Computed values

When ScGe3 (No. 63) is calculated with MACE-MPA-0 (machine-learned potential) (remark: without LO-TO splitting), the highest phonon wavenumber at q = 0 (without LO–TO splitting) is 227 cm⁻¹.

When Hf3TiRh4Si4 (P-1) is calculated with DFT-r2SCAN, the computed band gap is 0.0 eV.

We ran DFT-HSE06 on CsBaAs (P-62m) and found that its cell volume per atom is 40 Å3/atom.

We ran DFT-r2SCAN on InSb (No. 63) and found that its longest In–neighbour distance in the first coordination sphere is 3.941 angstrom.

We ran DFT (LDA) on NbBiSn2O6 (No. 146) (+1.5% uniaxial strain along [11-20]) and found that its hole eff. mass (directional harmonic avg.) is 0.604 mₑ.

We ran DFT-r2SCAN on PdAuCu2In8 (I4/mmm) and found that its electronic DOS in a window of about ±0.4 eV centered on the Fermi energy is 0.348 states/eV per atom.

When gamma-MnO2 (No. 12) is calculated with DFT-PBEsol (remark: not the ground state), the cell volume per atom is 10 Å3/atom. Experimentally, it has a volume of 9.73 Å³/atom (diffraction).

When PtTaSi (No. 62) (-0.75% biaxial strain in the (001) plane) is calculated with DFT-PBEsol, the cell volume per atom is 15 Å3/atom.

We ran DFT-r2SCAN on PbInZn4Hf6 (No. 139) and found that its electronic DOS in a window of about ±0.4 eV centered on the Fermi energy is 0.682 states/eV per atom.

When HfV2WO10 (P4) (at 5 GPa) is calculated with DFT-HSE06, the computed direct band gap is 2.559 eV and the median energy of optical transitions is 7.699 eV.

We ran OFR2 on NiFe3 (No. 65) and found that its net magnetic moment μ is 2.0 Bohr magnetons per atom.

We ran DFT-r2SCAN on tetragonal perovskite HfSrO3 (-1.5% uniaxial strain along [110]) (remark: doubtful) and found that its hole eff. mass (directional harmonic avg.) is 2.317 mₑ.

We ran HSE03 on SOCl2 (No. 14) and found that its computed direct band gap is 4.866 eV.

We ran DFT (LDA) on CeBr3 (P63/m) and found that its largest atomic spin magnetic moment is 0.984 Bohr magnetons.

We ran DFT-r2SCAN on InPd5Lu4 (No. 123) (on the lattice of Sc4Pd5In) and found that its electronic DOS in a window of about ±0.2 eV centered on the Fermi energy is 0.512 states/eV per atom, its G_H is 55.05 GPa, its Young's modulus (Voigt–Reuss–Hill average) is 148.7 GPa, its elastic stiffness constant C11 is 224.5 GPa, its elastic stiffness constant C12 is 134.3 GPa and its elastic stiffness constant C13 is 135.7 GPa.

We ran DFT-HSE06 on Co2ZrLaGe2 (No. 164) and found that its computed band gap is 0.0 eV.

When Al2In2NP3 (No. 25) is calculated with WC (remark: doubtful: it includes the strain energy of another functional's geometry), the E_f is -0.4 eV/atom.

When Al2MgO4 spinel (-0.75% uniaxial strain along [111]) is calculated with DFT-r2SCAN, the computed direct band gap is 6.232 eV.

We ran DFT-r2SCAN on Ga2PtSrSi (No. 107) (at 5 GPa) and found that its cell volume per atom is 19 Å3/atom.

When Pd6BiAs (R-3m) (-0.75% uniaxial strain along [0001]) is calculated with MACE-MPA-0 (machine-learned potential), the energy difference ΔE with respect to the unstrained lattice is 0.456 meV/atom and the applied uniaxial stress (σ > 0 for tension) is -1.177 GPa.

We ran DFT-HSE06 on IrCo3Ti4Sb4 (No. 215) and found that its cell volume per atom is 17 Å3/atom.

When HgLiCsF6 (No. 163) is calculated with PET-MAD-S 1.6 (machine-learned potential), the polycrystalline transverse sound velocity is 1.356 km s⁻¹ and the Debye temperature Θ_D from the average sound velocity is 171.4 K.

When Ba2ZrS2Te2 (I4/mmm) (+3% uniaxial strain along [001]) is calculated with mBEEF, the energy difference ΔE with respect to the unstrained lattice is 4.332 meV/atom and the applied uniaxial stress (σ > 0 for tension) is 1.439 GPa.

When MgLi2GeS4 (I-42m) is calculated with DFT-PBEsol (remark: doubtful), the hole eff. mass (directional harmonic avg.) is 1.527 mₑ.

We ran GLLB-SC on O3-CoNaO2 (No. 166) (+0.5% uniaxial strain along [1-100]) (remark: doubtful) and found that its average electron effective mass is 1.41 mₑ.

When Hg3SSe2 (No. 156) (+2% uniaxial strain along [0001]) is calculated with CAM-B3LYP, the computed band gap is 2.2 eV.

When CaY2Au2AgIn3 (Ima2) is calculated with DFT (LDA) (remark: doubtful: it includes the strain energy of another functional's geometry), the energy relative to the Amm2 ordering is -4.359 meV/atom.

When Al2ScLaO6 (No. 164) (+1.5% uniaxial strain along [11-20]) is calculated with PBE0, the computed band gap is 5.9 eV.

We ran DFT-r2SCAN on Mg3Cd3S2Se4 (No. 156) and found that its hole eff. mass (directional harmonic avg.) is 0.522 mₑ.

When PdPtSi2 (No. 11) (+1.2% biaxial strain in the (010) plane) is calculated with DFT-r2SCAN, the longest Pd–neighbour distance in the first coordination sphere is 2.918 angstrom and the lattice strain perpendicular to the (010) planes is -1.409 %.

We ran r2SCAN+rVV10 on Zn2PbBaO2S2 (No. 156) (remark: doubtful) and found that its hole eff. mass (directional harmonic avg.) is 1.281 mₑ.

We ran DFT-r2SCAN on CuMnZr2 (No. 71) (+1.5% biaxial strain in the (001) plane) and found that its longest Cu–neighbour distance in the first coordination sphere is 3.272 angstrom and its lattice strain perpendicular to the (001) planes is -1.422 %.